Simulation summary

We ran DFT (LDA) on B2 MgLa (Pm-3m) (+1% uniaxial strain along [001]) and found that its volume is 28.8 Å³/atom. As measured, unstrained MgLa (Pm-3m) has a volume of 31.17 Å³/atom (diffraction).
We ran DFT-PBEsol on GaAlN2 (R-3m) and found that its lowest optical phonon at the zone centre (negative if imaginary) is 134.3 cm⁻¹, its mean lattice thermal conductivity at 300 K is 11.67 W/(m K), its lattice thermal conductivity across the c axis at 300 K is 13.43 W/(m K), its lattice thermal conductivity along the c axis at 300 K is 8.164 W/(m K) and its mean lattice thermal conductivity at 300 K with a single isotope of each element is 11.73 W/(m K).